Calculated properties

| Crystal | Symmetry | System | Theory | Remark | Result | observed |
|---|---|---|---|---|---|---|
| Sn3Pb3STe5 | Cm | -2.4% equibiaxial strain in (001) | PBEsol | - | elastic strain energy 11.74 meV per atom; average of the two in-plane principal stresses (tension taken as positive) -2.631 GPa | - |
| C6H8N2O2 | P2_1/c | 3 GPa | HSE06+D3(BJ) | - | wavenumber of the lowest-lying optical phonon at the Brillouin zone centre (negative if imaginary) 64.56 cm^-1 | - |
| Fe4Pt3Pd | C2/m | - | EAM (force field) | - | wavenumber of the lowest-lying optical phonon at the Brillouin zone centre (negative if imaginary) 71.67 cm^-1 | - |
| AlAuB4 | P6/mmm | 3 GPa | HSE06 | - | N(E) within ~0.2 eV of EF 0.095 states/eV per atom | - |
| hexagonal delafossite ScCuO2 | - | uniaxially strained by -0.75% along [0001] | MACE-MPA-0 (machine-learned potential) | - | atomic volume 13.0 Å³/atom | unstrained ScCuO2 (P63/mmc): volume 12.74 Å³/atom (290 K, diffraction) |
| CaCrCl6 | R-3 | - | HSE06 | without LO-TO splitting | maximum zone-center phonon frequency (no LO-TO splitting) 326 cm^-1 | - |
| B20 CrGe | - | spin-parallel state | HSE06 | - | magnetic moment 1.00 Bohr magnetons per atom | - |
| Nb3MoN4 | P-6m2 | +1.5% equibiaxial strain in (0001) | PBEsol | - | atomic volume 10.5 Å³/atom | - |
| V6AlSn | Pm-3 | - | r2SCAN | - | atomic volume 14.4 Å³/atom | - |
| cubic perovskite LaCuO3 | - | - | r2SCAN+rVV10 | - | atomic volume 11.3 Å³/atom | LaCuO3 (P4/mmm): volume 11.59 Å³/atom (diffraction) |
| TaPt6Pb | Amm2 | -0.5% biaxial strain in the (100) plane | PBEsol | - | atomic volume 16.1 Å³/atom | - |
| MnGaGe | P4/nmm | (001) biaxial strain, ε∥ = +2%, ε⊥ = 0 | PBEsol | doubtful | elastic strain energy 10.56 meV per atom | - |
| LaPd2 | Fd-3m | - | HSE06 | - | formation energy per atom -0.93 eV atom⁻¹ | - |
| Zr2IrRh3 | R-3m | - | HSE06 | - | N(E) within ~0.2 eV of EF 0.772 states/eV per atom | - |
| Hf2Nb3N4 | P-3m1 | - | PET-OMat-S (machine-learned potential) | - | C11 407.6 GPa; C12 153.2 GPa; C13 178.8 GPa; C33 363.6 GPa; C44 -13.29 GPa | - |
| RhCo3 | P-6m2 | +1% strain along [0001], no Poisson relaxation | r2SCAN+rVV10 | - | N(E) within ~0.2 eV of EF 0.788 states/eV per atom; Fermi-surface average of vF 3.865 10⁵ m/s; spin polarization near EF -60.99 %; largest on-site spin moment 1.935 Bohr magnetons | - |
| InPbSb | P6_3mc | (0001) biaxial strain, ε∥ = +3%, ε⊥ = 0 | r2SCAN | - | elastic strain energy 12.02 meV per atom; average of the two in-plane principal stresses (tension taken as positive) 1.841 GPa | - |
| Pb3ZrTi2O9 | Pm | - | r2SCAN | - | a-axis lattice constant 5.837 Å; lattice parameter b 3.981 Å; c lattice constant 8.983 Å; mass per unit volume 7.843 g cm⁻³; mean nearest-neighbour (NN) spacing 2.026 Å; β angle of the conventional unit cell 105.0 ° | - |
| LiGaC4N4 | P-43m | - | HSE06 | - | wavenumber of the lowest-lying optical phonon at the Brillouin zone centre (negative if imaginary) 59.75 cm^-1 | - |
| CsTlRuBr6 | P4/nmm | - | PET-OMat-S (machine-learned potential) | - | atomic volume 34.4 Å³/atom | - |
| SrBiO3 | P21/c | - | r2SCAN | - | atomic volume 15.6 Å³/atom | volume 15.38 Å³/atom (diffraction) |
| FeRh3Al2 | P4/mmm | - | PET-OMat-S (machine-learned potential) | - | C44 111.4 GPa; isotropic Poisson ratio (VRH) 0.292; longitudinal sound speed in the polycrystalline material 5.972 km/s; speed of sound (shear waves, polycrystal) 3.237 km/s; Debye temperature ΘD from the average sound velocity 451.3 K | - |
| B2 CoGa | Pm-3m | 20 GPa | PBEsol+DMFT | - | largest long-lived d-shell local moment in the paramagnetic state 0.165 Bohr magnetons; max. instantaneous d moment 1.332 Bohr magnetons; ratio of the quasiparticle effective mass to the band mass 1.398 | - |
| ordered Ga0.8Al0.2As0.6Sb0.4 | Imm2 | -0.75% equibiaxial strain in (100) | SevenNet-0+D3(BJ) (machine-learned potential) | - | atomic volume 24.8 Å³/atom | - |
| ordered K0.5Rb0.5CdIrCl6 | C2 | uniaxially strained by +1% along [100] | r2SCAN | - | atomic volume 29.1 Å³/atom | - |
| IrCoRhAl4 | Amm2 | +1% equibiaxial strain in (001) | PBEsol | - | N(E) within ~0.2 eV of EF 0.446 states/eV per atom; elastic strain energy 3.044 meV per atom; average of the two in-plane principal stresses (tension taken as positive) 3.357 GPa | - |
| Ga2B2N3As | P3m1 | - | RPA@r2SCAN | - | formation energy per atom -0.14 eV atom⁻¹ | - |
| Ta2V4FeIr | Pm | uniaxially strained by +0.5% along [010] | r2SCAN | - | atomic volume 14.2 Å³/atom | - |
| CrGeF4 | C2/c | 3 GPa | HISS | - | computed bandgap 4.06 eV | - |
| AlBN2 | R3m | in the GaBN2 lattice | PBEsol | - | conduction-band effective mass 0.43 m₀ | - |
| Ca2NiO3Br | P4/nmm | - | r2SCAN+D3(BJ) | - | magnetic moment 0.14 Bohr magnetons per atom | - |
| FeSi2 | Cmce | -3% biaxial strain in the (010) plane, other dimensions held | HSE06 | doubtful: two programs disagree under PBEsol | conduction-band effective mass 1.92 m₀ | - |